[r²SCAN+rVV10, averaged at 300 K] ZnIn2S4 (#11): mean hole effective mass mh* = 0.99 m_e
[r²SCAN+rVV10, averaged at 300 K] ScTeBr (Pmmn): mean hole effective mass mh* = 0.40 m_e
[a calculation of effective masses (r²SCAN on HSE06+D3's structure, without spin-orbit coupling)] YAgTe2 (P-421m): mean hole effective mass mh* = 0.41 m_e, electron density-of-states effective mass = 0.76 m_e, electron effective mass in the lightest direction = 0.43 m_e, heaviest principal electron mass = 0.66 m_e, CB to CB+1 separation ΔE at the CBM k-point = 0.45 eV, DOS effective mass md* for holes = 0.40 m_e
[r²SCAN+U+rVV10, averaged at 300 K] O3-KCrO2: mean hole effective mass mh* = 4.96 m_e
[r²SCAN+rVV10, averaged at 300 K] Rb2Hg3Se4 (#21): mean hole effective mass mh* = 0.42 m_e
[r²SCAN, averaged at 300 K] CuInTe2 (#122): mean hole effective mass mh* = 0.50 m_e [experimental value: hole mass 0.78 m_e (single crystal, density-of-states mass from hole concentration against temperature)]
[r²SCAN, averaged at 300 K] Lu2FeN3 (#71): mean hole effective mass mh* = 0.91 m_e
[a calculation of effective masses (r²SCAN on HSE06's structure, without spin-orbit coupling)] Ba2CaMoO6 (Fm-3m): mean hole effective mass mh* = 2.52 m_e, electron density-of-states effective mass = 2.22 m_e, electron effective mass in the lightest direction = 0.93 m_e, heaviest principal electron mass = 0.93 m_e, CB to CB+1 separation ΔE at the CBM k-point = 1.12 eV, DOS effective mass md* for holes = 8.07 m_e
[r²SCAN+rVV10, averaged at 300 K] RbCu3S2 (#12): mean hole effective mass mh* = 0.82 m_e
[r²SCAN+rVV10, averaged at 300 K] Tl2SrO2 (#166): mean hole effective mass mh* = 0.86 m_e
[r²SCAN, averaged at 300 K] Mg2Mn3Se3S2 (#139): mean hole effective mass mh* = 0.39 m_e
[r²SCAN, averaged at 300 K] HgCdI4 (#50): mean hole effective mass mh* = 1.16 m_e
[r²SCAN+rVV10, averaged at 300 K] B2 CsI: mean hole effective mass mh* = 1.16 m_e
[r²SCAN+rVV10, averaged at 300 K] La2O2Te (I4/mmm): mean hole effective mass mh* = 0.57 m_e
[r²SCAN, averaged at 300 K] Mg4ScPS4 (Pm): mean hole effective mass mh* = 0.44 m_e
[r²SCAN, averaged at 300 K] ZnSiAsP (#25): mean hole effective mass mh* = 0.30 m_e
[a calculation of effective masses (r²SCAN on HSE06's structure, without spin-orbit coupling)] SrSnTeO6 (#149): mean hole effective mass mh* = 6.76 m_e, electron density-of-states effective mass = 0.44 m_e, electron effective mass in the lightest direction = 0.40 m_e, heaviest principal electron mass = 0.57 m_e, CB to CB+1 separation ΔE at the CBM k-point = 3.18 eV, DOS effective mass md* for holes = 10.02 m_e
[r²SCAN+rVV10, averaged at 300 K] Zn2P2S6 (#12): mean hole effective mass mh* = 0.753 m_e
[r²SCAN+rVV10, averaged at 300 K] BaSnS2 (P21/c): mean hole effective mass mh* = 0.92 m_e
[r²SCAN+rVV10, averaged at 300 K] NaFeSe2 (#122): mean hole effective mass mh* = 1.20 m_e
[r²SCAN+rVV10, averaged at 300 K] Tl2SeO3 (C2): mean hole effective mass mh* = 2.46 m_e
[r²SCAN+rVV10, averaged at 300 K] paraelectric LiTaO3: mean hole effective mass mh* = 2.424 m_e
[r²SCAN, averaged at 300 K] BaCd2As2 (#164): mean hole effective mass mh* = 0.25 m_e
[r²SCAN+rVV10, averaged at 300 K] Zn3TeO6 (#146): mean hole effective mass mh* = 3.42 m_e